| formula | space group | system | functional | remark | result | experiment |
|---|---|---|---|---|---|---|
| tetragonal GeSe2 | #122 | - | r2SCAN | - | shear modulus 13 GPa; Young's modulus 32 GPa | GeSe2 (amorphous): shear modulus 11 GPa, Young's modulus 27.5 GPa |
| ZnIn2SnO6 | R3 | - | r²SCAN+rVV10 | - | shear modulus 64 GPa; Young's modulus 171 GPa | - |
| double perovskite Ba2MoNiO6 | - | temperature: 300 | r²SCAN+U | without scattering by spins | lattice thermal conductivity in its best direction at 300 K by the Boltzmann equation in r2SCAN+U 6.61 W/(m K); mean lattice thermal conductivity with one isotope of each element at 300 K by the Boltzmann equation in r2SCAN+U 6.72 W/(m K); lattice thermal conductivity along a at 300 K by the Boltzmann equation in r2SCAN+U 6.61 W/(m K); lattice thermal conductivity along b at 300 K by the Boltzmann equation in r2SCAN+U 6.61 W/(m K); lattice thermal conductivity along c at 300 K by the Boltzmann equation in r2SCAN+U 6.61 W/(m K) | - |
| trigonal N4Sc2Zr3 | #164 | wavelength: 633, thickness: 10 | PBEsol | - | yellowness b* 18; chroma C* 20; share of sunlight that a flat surface absorbs 46 %; transmittance of daylight through a film 10 nm thick 55 %; width of the hyperbolic range of photon energy 0.00 eV; contrast of the reflectance between polarisations at 633 nm 22 points | - |
| monoclinic BeHg2Te3 (101) surface | #9 | - | r²SCAN+rVV10 | - | surface energy 0.33 J/m² | - |
| SrBi6V4O20 | P-1 | - | HSE06 | - | calculated least direct gap 4.14 eV | - |
| pyrite N2Pt | - | - | HSE06, with r²SCAN's spin-orbit correction | - | calculated band gap in the photodiode 2.44 eV | - |
| tetragonal CaGe2Pd2 | #139 | - | r²SCAN, with independent particles | - | film's extinction coefficient k at 365 nm 1.93; film's refractive index n at 365 nm 2.05 | - |
| monoclinic Al2Lu4O9 | - | - | G0W0 from r²SCAN (with r²SCAN's spin-orbit coupling added) | - | calculated least direct gap by G0W0 with spin-orbit coupling 6.39 eV; calculated excess of the least direct gap over the band gap by G0W0 with spin-orbit coupling 0.04 eV | - |
| Zr3GaN | Cmcm | - | r2SCAN | - | bulk modulus 153 GPa | - |
| cubic CdSe | #216 | - | r²SCAN+rVV10 | - | lattice thermal conductivity along a at 300 K by the Boltzmann equation in r2SCAN 7.09 W/(m K); lattice thermal conductivity along b at 300 K by the Boltzmann equation in r2SCAN 7.09 W/(m K); lattice thermal conductivity along c at 300 K by the Boltzmann equation in r2SCAN 7.09 W/(m K); free path beyond which half of the heat is carried at 300 K by the Boltzmann equation in r2SCAN 140.9 nm; mean lattice thermal conductivity with one isotope of each element at 300 K by the Boltzmann equation in r2SCAN 7.33 W/(m K); share of the heat-carrying phonons' scattering that is by four-phonon collisions at 300 K by the Boltzmann equation in r2SCAN 41.8 % | CdSe (hexagonal, point group 6mm, P63mc): thermal conductivity 6.2 W/(m K) (single crystal, in the basal plane, 293 K), thermal conductivity 6.9 W/(m K) (single crystal, along c, 293 K) |
| BaIn4Te7 | Pmn21 | - | r²SCAN+rVV10 | - | electron mass in the lightest direction 0.15 mₑ; electron mass in the heaviest direction 1.80 mₑ; electrons' distance to the next band at their edge 0.22 eV; electrons' least distance to the next band, among the states near their edge 0.17 eV; distance from the electrons' edge to the other spin's 0.00 eV; hole mass in the lightest direction 0.32 mₑ | - |
| Fe2TiO5 | Cmcm | - | HSE06 | - | calculated least direct gap 3.54 eV | Fe2TiO5 (alloy, Cmcm): smallest direct gap 2.16 eV (diffuse reflectance) |
| rock-salt ScAs | Fm-3m | - | G0W0 from r²SCAN | - | lifetime of electrons at 2 eV by G0W0 16.0 fs; inelastic mean free path of electrons at 2 eV by G0W0 7.8 nm; inelastic mean free path of electrons at 5 eV by G0W0 2.0 nm; lifetime of holes at 2 eV by G0W0 14.3 fs; inelastic mean free path of holes at 2 eV by G0W0 5.4 nm | - |
| orthorhombic Ta13W3 | #38 | - | r²SCAN+rVV10 | - | bulk modulus 222 GPa | - |
| cubic Lu2O3 | #206 | - | r²SCANh | without LO-TO splitting | top optical phonon 621 cm⁻¹ | highest zone-centre phonon 612 cm⁻¹ (Raman) |
| tetragonal BaCdFSb | #129 | - | r²SCAN+rVV10 | - | lattice thermal conductivity along a at 300 K by the Boltzmann equation in r2SCAN 2.87 W/(m K); lattice thermal conductivity along b at 300 K by the Boltzmann equation in r2SCAN 2.87 W/(m K); lattice thermal conductivity along c at 300 K by the Boltzmann equation in r2SCAN 1.77 W/(m K); free path beyond which half of the heat is carried at 300 K by the Boltzmann equation in r2SCAN 31.7 nm; mean lattice thermal conductivity with one isotope of each element at 300 K by the Boltzmann equation in r2SCAN 2.51 W/(m K); share of the heat-carrying phonons' scattering that is by four-phonon collisions at 300 K by the Boltzmann equation in r2SCAN 8.7 % | - |
| tetragonal Fe2Si2Th | #139 | - | r²SCAN+rVV10, for the best-conducting or the mean polarisation | above a zero of ε1 at 0.15 eV that is too damped to count | energy of the lowest plasmon for the best-conducting or the mean polarisation 16.94 eV | - |
| orthorhombic ordered MgSe0.75S0.25 | #25 | - | r²SCAN+rVV10 | - | lattice thermal conductivity in its best direction at 300 K by the Boltzmann equation in r2SCAN 17.20 W/(m K) | - |
| BaNb4O6 | P4/mmm | - | r2SCAN | - | bulk modulus 203 GPa | - |
| chalcopyrite As2SiZn | #122 | - | a model fitted to full electron-phonon transport (PBEsol, on bands fitted to HSE06's, with spin-orbit coupling) | - | best power factor with holes, as a mean over directions, by a model fitted to full matrix elements 19 μW/(cm K²) | - |
| orthorhombic N4YZr3 | #65 | spin-orbit: if heavy | phonons alone in r²SCAN, at 300 K | - | phonon-limited resistivity at 300 K in r2SCAN, with any correction for spin-orbit coupling 17.64 μΩ cm; mean free path of electrons at 300 K in r2SCAN, with any correction for spin-orbit coupling 5.7 nm | - |
| orthorhombic Ge4Mg4Sr3 | #71 | - | phonons alone in PBEsol, at 300 K | - | mean free path of electrons at 300 K 8.6 nm | - |
| Na3HfNbSi3O12 | Cc | - | HSE06 | - | calculated least direct gap 4.86 eV; calculated band gap with spin-orbit coupling 4.81 eV; density 3.90 g/cm³; energy above competing phases 26 meV/atom | - |